Calculated properties

Mn2CoO3 in P-3m1 / DFT-PBE / magnetic moment per atom 1.90 μB per atom
MoWSSe₃ in P3m1, uniaxial [11-20] strain of +1.6%, laterally clamped / PBE+D3(BJ) / average nearest-neighbor distance 2.489 angstrom / shortest S–neighbor distance in the first coordination shell 2.412 angstrom / longest S bond length in the first coordination shell 2.429 angstrom
In₄NSb₃ in P-4m2 / DFT-PBEsol (remark: without LO-TO splitting) / ω_max(Γ) 293 cm⁻¹
bcc chromium / DFT-r2SCAN / density of states N(E) averaged over approximately EF ± 0.2 eV 0.609 states/eV per atom / mean Fermi speed 5.677 10⁵ m/s / unscreened plasma energy averaged over polarisation directions 7.257 eV / orientation-averaged ρλ product 5.976 10⁻¹⁶ Ω m²
TiZr₂N₃ in P-3m1, -1.5% (0001) biaxial strain / MACE-MPA-0 (machine-learned potential) / strain energy 6.880 meV per atom / average of the two in-plane principal stresses (tension taken as positive) -6.537 GPa
β-PbLi, uniaxially strained by -3.6% along [110] / PET-MAD-S 1.6 (machine-learned potential) / average volume per atom 22.1 Å^3/atom [experimental value: unstrained PbLi (Pm-3m): volume 21.84 Å³/atom (diffraction)]
ordered Hg₀.₅Zn₀.₅Te in P3m1, uniaxially strained by +1% along [0001] / DFT-PBEsol (remark: without LO-TO splitting) / ω_max(Γ) 169 cm⁻¹
Sn₂Cu₃Co₃ in R3m / r2SCAN+rVV10 / calculated E_gap 0.00 eV
titanium dioxide (TiO₂) in Fm-3m, at the lattice parameters of ZrO₂ / DFT-PBE / calculated E_gap 0.95 eV [experimental value: unstrained TiO2 (phase not stated): band gap 3.3 eV]
In₆SbBi₅ in Pmm2, under biaxial strain of +2% in the (001) plane, other dimensions fixed / DFT-PBE / average nearest-neighbor distance 3.150 angstrom / shortest In–neighbor distance in the first coordination shell 3.093 angstrom / longest In bond length in the first coordination shell 4.000 angstrom
SiGe in P3m1, +1.6% biaxial strain in the (0001) plane, other dimensions held / Tersoff (force field) / strain energy 7.177 meV per atom / average of the two in-plane principal stresses (tension taken as positive) 3.263 GPa
Al₂NP in P-4m2 / DFT-PBE / lowest Γ-point phonon frequency excluding acoustic modes (imaginary reported as negative) 212.0 cm⁻¹
W₃TaS₈ in Imm2 / rev-vdW-DF2 / calculated density 7.505 g/cm3 / average nearest-neighbor distance 2.424 angstrom / unit-cell edge length a 3.210 angstrom / lattice constant b 24.50 angstrom / c lattice constant 5.563 angstrom / mean distance between the sulfur site and the 3 closest atoms 2.430 angstrom
NbTaAsP in Imm2, +1% (001) biaxial strain / DFT-PBEsol / density of states N(E) averaged over approximately EF ± 0.2 eV 0.172 states/eV per atom
sodium arsenide (Na₃As) in Fm-3m, uniaxially strained by -1% along [110] / DFT-PBEsol (remark: without LO-TO splitting) / ω_max(Γ) 182 cm⁻¹
Al₆NiCoRu₄ in Cmmm, -1% (001) biaxial strain / DFT-PBEsol / strain energy 2.689 meV per atom / average of the two in-plane principal stresses (tension taken as positive) -3.457 GPa
thallium gallium telluride (TlGaTe₂) in I4/mcm / GW (G₀W₀@PBE) / calculated lowest direct band-gap energy E_dir 1.099 eV
Ga₇Pt₃ in Im-3m / DFT-PBE (remark: doubtful) / density of states N(E) averaged over approximately EF ± 0.4 eV 0.289 states/eV per atom
CsGeI₂Br in Pmmm, uniaxial [100] strain of +2%, laterally clamped / DFT-PBE / harmonic mean of the directional hole effective masses 0.372 m_e / strain energy 1.261 meV per atom / σ (uniaxial, tension positive) 0.529 GPa
AlTa₃ in Pm-3n, at the lattice parameters of W₃Al / PET-OMat-S (machine-learned potential) / lowest Γ-point phonon frequency excluding acoustic modes (imaginary reported as negative) 95.80 cm⁻¹
Au2Ga in P63/mmc / MACE-MPA-0 (machine-learned potential) (remark: without LO-TO splitting) / ω_max(Γ) 147 cm⁻¹
Ti in Im-3m / DFT-PBE (remark: doubtful: the cell is unstable against strain in DFT) / elastic stiffness coefficient c11 93.19 GPa / elastic stiffness coefficient c12 112.8 GPa / elastic stiffness coefficient c44 39.89 GPa
ZnCdMgTe₃ in P3m1, under biaxial strain of +1% in the (0001) plane, other dimensions fixed / DFT-PBEsol / harmonic mean of the directional hole effective masses 0.206 m_e
AlCo₃C in Pm-3m, at the lattice parameters of Co₃SnC / DFT-PBEsol / calculated E_gap 0.00 eV
silver orthovanadate (Ag₃VO₄) in I-42m / DFT-r2SCAN / calculated density 6.002 g/cm3 / average nearest-neighbor distance 1.946 angstrom / unit-cell edge length a 4.973 angstrom / c lattice constant 9.813 angstrom / mean distance between the silver site and the 4 closest atoms 2.318 angstrom
Hf2Ge3O10 in C2/m / MACE-MPA-0 (machine-learned potential) / lowest Γ-point phonon frequency excluding acoustic modes (imaginary reported as negative) -246.7 cm⁻¹
gallium antimonide (GaSb) in P4/mmm / PET-MAD-S 1.6 (machine-learned potential) (remark: doubtful: it relaxed to a cell whose proportions differ from the given one's by over 8%) / elastic stiffness coefficient c11 75.28 GPa / elastic stiffness coefficient c12 55.88 GPa / elastic stiffness coefficient c13 43.89 GPa / elastic stiffness coefficient c33 51.45 GPa / elastic stiffness coefficient c44 7.25 GPa
Sr₂H₂ClBr in P4mm, at 4 gigapascals / PBE+D2 / calculated lowest direct band-gap energy E_dir 3.547 eV
Mo₂HfSrP₆ in Pma2, +0.5% (001) biaxial strain / DFT-PBEsol / density of states N(E) averaged over approximately EF ± 0.4 eV 0.418 states/eV per atom / strain energy 0.609 meV per atom / average of the two in-plane principal stresses (tension taken as positive) 1.171 GPa
w-indium nitride, at 1.5 gigapascals / PBE+D3 (remark: without LO-TO splitting) / ω_max(Γ) 546 cm⁻¹ [experimental value: InN (F-43m): highest zone-centre phonon 457 cm⁻¹ (film, Raman scattering)]
VTiO₄ in P2₁/c, -0.5% (001) biaxial strain / DFT-r2SCAN / magnetic moment per atom 0.17 μB per atom
La2RuAlO6 in P4/mmm / vdW-DF / density of states N(E) averaged over approximately EF ± 0.2 eV 0.292 states/eV per atom / near-EF spin polarization 3.66 %